Computed values

nickel / DFT (PBE) / density of states within about 0.4 eV of the Fermi energy 1.485 states/eV per atom / near-EF spin polarization -66.82 % / maximum local spin moment 0.665 μB; vs lab value: ordered moment = 0.6 μB (for Ni, reduced to saturation at 0 K)
WMoSi4 (Cmmm) / DFT (PBEsol) (remark: without LO-TO splitting) / top zone-centre optical mode 441 cm⁻¹
NaAuPb (Fmmm), (110) slab, 7.3 Å thick film / DFT (PBEsol) / surface energy per unit area 0.55 J m-2
HfTiSi3Ge (Cm), Mg(Ti) (site 1 of 2), 1-in-4 replacement / PET-OMat-S (machine-learned potential) / energy of substitution 2.55 eV
W2Ag (Fmmm), (001) slab, 6.9 Å thick film / r2SCAN+rVV10 / work function 5.77 eV
Mg4Se3S (Pm-3m), Sb substituting for S, 1 in 4 / DFT (PBE) / a-axis lattice constant 5.489 Å / doped-site bond distance d_avg, averaged over the 6 nearest neighbours 2.906 Å / ΔV_atom/V_atom 2.842 %
PtNiCu2Al4 (Pmm2) / DFT (PBE) / a-axis lattice constant 3.023 Å / b lattice parameter 4.215 Å / c lattice constant 8.441 Å / calculated density 7.547 g cm⁻³ / ⟨dNN⟩ 2.549 Å / average bond length from Ni to its 14 closest atoms 2.751 Å
SnGe2SiO8 (C2) / DFT (PBEsol) (remark: doubtful: it includes the strain energy of another functional's geometry) / E_form -1.84 eV atom⁻¹